Calculated properties

## tetragonal ordered AlSb$_{0.75}$P$_{0.25}$ (space group I$\bar{4}$2m, #121)
G0W0 with spin-orbit coupling results
calculated band gap: 1.73 eV

## Al2Te2O5(TeO3)2 (space group P1)
HSE06 hybrid DFT results
calculated band gap: 5.04 eV

## tetragonal MoCr$_4$ (space group I4/m, #87)
r2SCAN meta-GGA results
calculated band gap: 0.00 eV

## defect chalcopyrite HgIn2Te4 (space group I-4)
DD-r2SCANH with spin-orbit coupling results
calculated band gap: 1.15 eV
expt.: band gap = 0.86 eV

## rhombohedral MgHfN$_2$ (space group R$\bar{3}$m, #166)
DD-r2SCANH with spin-orbit coupling results
calculated band gap: 2.39 eV

## AgOF (space group P-1)
TASK results
calculated band gap: 0.97 eV

## CsYZnTe3 (space group Cmcm)
r2SCAN+rVV10 results
calculated band gap: 1.73 eV

## hexagonal Bi$_2$Ge$_3$O$_9$ (space group P6$_3$/m, #176)
HSE06 hybrid DFT results
calculated band gap: 4.68 eV

## BaMgF4 (space group Cmc21)
r2SCAN+rVV10 results
calculated band gap: 8.06 eV
expt.: optical gap = 9.5 eV (absorption onset from transmission and excitation spectra)

## rhombohedral Sb$_2$TeSe$_2$ (space group R$\bar{3}$m, #166)
r2SCAN+D3 results
calculated band gap: 0.53 eV

## tetragonal ordered Ge$_{0.75}$Si$_{0.25}$ (space group P$\bar{4}$m2, #115)
HSE06 hybrid DFT results
calculated band gap: 0.91 eV

## monoclinic K3ThF7 (space group Cm, #8)
HSE06 hybrid DFT results
calculated band gap: 8.17 eV

## monoclinic Cd$_2$BeTe$_3$ (space group Cc, #9)
HSE06 hybrid DFT results
calculated band gap: 2.26 eV

## TlBa2TaO6 (space group Fm-3m)
HSE06 hybrid DFT results
calculated band gap: 3.96 eV

## monoclinic RbAgHfTe$_3$ (space group P2$_1$/m, #11)
r2SCANh results
calculated band gap: 0.95 eV

## rhombohedral RbTaO$_3$ (space group R3m, #160)
HSE06 hybrid DFT results
calculated band gap: 3.81 eV

## tetragonal ordered CuIn$_{0.5}$Ga$_{0.5}$S$_2$ (space group I$\bar{4}$2m, #121)
r2SCAN meta-GGA results
calculated band gap: 0.58 eV

## tetragonal Ba$_3$Sc$_2$O$_5$Br$_2$ (space group I4/mmm, #139)
an optimally tuned hybrid with spin-orbit coupling results
calculated band gap: 5.91 eV

## wurtzite BeO (space group P63mc)
an optimally tuned hybrid results
calculated band gap: 11.39 eV
expt.: band gap = 10.6 eV (wurtzite)

## brizziite (NaSbO$_3$)
HSE06 hybrid DFT results
calculated band gap: 4.42 eV
expt.: band gap = 3.6 eV (ilmenite)

## tetragonal Zn$_4$BeS$_5$ (space group I$\bar{4}$m2, #119)
HSE06 hybrid DFT results
calculated band gap: 3.80 eV

## tetragonal Ba$_2$AmZrO$_6$ (space group P4/mmm, #123)
r2SCAN meta-GGA results
calculated band gap: 0.77 eV

## monoclinic Tl$_3$CuBr$_6$ (space group P2$_1$/c, #14)
HSE06 hybrid DFT results
calculated band gap: 0.42 eV

## tetragonal HgBeTe2 (space group I-42d, #122)
HSE06 hybrid DFT results
calculated band gap: 1.91 eV